Benchmark for LiCrSe2 (P-3m1)

Lattice constant a. Calculations give 3.65 Å with PBEsol and 3.682 Å with HSE06. Experiment gives 3.654 Å (300 K, neutron powder diffraction).

Lattice constant c. Calculations give 6.139 Å with PBEsol and 6.255 Å with HSE06. Measurements give 6.289 Å (300 K, neutron powder diffraction).